Simulation summary

Calculations on orthorhombic CoRhAs$_2$ (Pmn2$_1$) with PET-OMat-S (machine-learned potential) yield an atomic volume of 15 Å³ per atom.
Experiment gives In2Se3 (R-3m) at ambient pressure a volume of 27.85 Å³/atom (diffraction). With PET-MAD-S 1.6 (machine-learned potential), we obtain for In2Se3 (R-3m) (at 2 GPa) an atomic volume of 24 Å³ per atom.
Calculations on orthorhombic TiWAs$_2$ (Pmc2$_1$) with PET-OMat-S (machine-learned potential) yield an atomic volume of 17 Å³ per atom.
In the lab, unstrained Nb3Au (Pm-3n) shows a volume of 17.56 Å³/atom (diffraction). With r2SCAN, we obtain for cubic Nb$_3$Au (Pm$\bar{3}$n) ((111) in-plane biaxial strain of -3%) an atomic volume of 17 Å³ per atom.
Calculations on orthorhombic Ag$_3$Au$_5$Al$_6$ (Amm2) (at 5 GPa) with PBEsol yield an atomic volume of 16 Å³ per atom.
With r2SCAN, we obtain for orthorhombic V$_2$Ga (Cmcm) an atomic volume of 14 Å³ per atom.
Calculations on tetragonal ordered PtSe$_{0.5}$S$_{0.5}$ (P4/mmm) with AM05 yield an atomic volume of 17 Å³ per atom.
Calculations on tetragonal ordered In$_{0.6}$Ga$_{0.4}$As$_{0.6}$Sb$_{0.4}$ (I$\bar{4}$m2) with PBEsol yield an atomic volume of 28 Å³ per atom.
With PBEsol, we obtain for monoclinic ordered Rb$_{0.5}$Li$_{0.5}$HBrCl (C2) ([010] axis strained uniaxially by -2.4%) an atomic volume of 24 Å³ per atom.
Calculations on ZnAlSbSe (R3m) with PBEsol yield an atomic volume of 26 Å³ per atom.
Calculations on orthorhombic Sr$_6$ZnAl (Cmmm) with SevenNet-l3i5 (machine-learned potential) yield an atomic volume of 43 Å³ per atom.
With PET-MAD-S 1.6 (machine-learned potential), we obtain for rhombohedral Sc$_2$InS (R$\bar{3}$m) ([1$\bar{1}$00] axis strained uniaxially by -1.5%) an atomic volume of 21 Å³ per atom.